DFT results

A neutral Pt vacancy (V_Pt) in Pt7Ge [Fm-3m] was studied in the RPA on a vacancy (on r2SCAN's orbitals, as a correction to PBEsol), where its Pt vacancy formation energy with RPA correction equals 0.74 eV.

Within r2SCAN, a (0001) slab of CaYNi2Ge2 [P-3m1] is found to have a NH3 adsorption energy ΔE_ads in the molecular state from r2SCAN of -0.72 eV.

Within r2SCAN+rVV10, β-Mo2N is found to have a V/N of 12 Å³ per atom. In the lab, it shows a volume of 11.76 Å³/atom (diffraction).

A (0 2 3) slab of Zr4AgN2 [Cmcm] was studied in r2SCAN, where its surface energy per unit area equals 1.8 J/m2.